Computed values

Task: estimate the PBEsol result for GaB₂AsSb₂ [Imm2, No. 44].
Answer: V/N 19 Å3/atom

Task: estimate the PBEsol result for WTa₂CN₂ [Amm2, No. 38] (+1.6% (100) biaxial strain).
Answer: V/N 11 Å3/atom

Task: estimate the PBE result for Sn₂Cs₂Br₃I₃ [Pmmm, No. 47] (+0.75% (001) biaxial strain).
Answer: V/N 46 Å3/atom

In experiments on ScN (Fm-3m), the volume is 10.94 Å³/atom (diffraction).
Q: What does r2SCAN give for rocksalt scandium nitride [Fm-3m, No. 225]?
A: The V/N is 11 Å3/atom.